At the WC level, HfCo₂Sn (Pm3̄m, #221) (remark: doubtful) shows a net magnetization of 0.32 μ_B/atom. Experimentally, HfCo2Sn (Fm-3m) has a saturation moment per atom of 0.3875 μB. According to PBEsol, Pd₂Ga (I4/mcm, #140) has a softest optical mode frequency at q = 0 (negative if unstable) of 77.66 1/cm.